WC predicts that cubic perovskite BaFeO3 has an atomic volume of 11.9 Å³ per atom. Experiment gives BaFeO3 (R3m) a volume of 13.08 Å³/atom (293 K, diffraction).
DFT (PBEsol) predicts that BeCuAgGeTe4 in No. 82 has an atomic volume of 26.5 Å³ per atom.
DFT (r2SCAN) predicts that PdNiSn in No. 131 has an atomic volume of 17.1 Å³ per atom.
DFT (PBEsol) predicts that monoclinic NiWO4 (+3% biaxial strain in the (100) plane) (remark: not the ground state) has an atomic volume of 10.7 Å³ per atom. When unstrained NiWO4 (P2/c) is measured, the volume is 10.65 Å³/atom (diffraction).
rVV10 gives HfZrTiS2Se4 in No. 8 an atomic volume of 23.9 Å³ per atom.
PET-OMat-S (machine-learned potential) predicts that YTi2Mn3 in No. 123 has an atomic volume of 15.9 Å³ per atom.
optPBE-vdW predicts that hcp Cd in No. 194 has an atomic volume of 23.3 Å³ per atom. Experiment gives it a volume of 21.59 Å³/atom (diffraction).
r2SCAN+rVV10 gives Na3MnH6 in No. 148 (-3.6% biaxial strain in the (11-20) plane) an atomic volume of 10.0 Å³ per atom.
hybrid DFT (HSE06) predicts that W3Rh5 in No. 38 has an atomic volume of 14.2 Å³ per atom.
SCAN+rVV10 gives L12 CrPd3 (remark: not the ground state) an atomic volume of 14.4 Å³ per atom.
revTPSS predicts that TiCr2 in Fd-3m has an atomic volume of 12.9 Å³ per atom. As measured, TiCr2 (P63/mmc) has a volume of 14.05 Å³/atom (diffraction).
vdW-DF-C09 predicts that LiGaSe2 in No. 115 has an atomic volume of 23.2 Å³ per atom. Experimentally, LiGaSe2 (Pna21) has a volume of 22.98 Å³/atom (diffraction).
DFT (PBEsol) gives Mg2SeTe in R3m (-3.6% biaxial strain in the (0001) plane) an atomic volume of 28.3 Å³ per atom.
DFT (PBEsol) predicts that CaYPt2 in No. 123 (-1.5% uniaxial strain along [001]) has an atomic volume of 20.4 Å³ per atom.
MACE-MPA-0 (machine-learned potential) gives ZnV2O6 in Amm2 (+1% biaxial strain in the (001) plane) an atomic volume of 16.1 Å³ per atom. As measured, unstrained ZnV2O6 (C2) has a volume of 11.07 Å³/atom (diffraction).
MS-B86bl predicts that LiYAuGa in F-43m has an atomic volume of 18.3 Å³ per atom.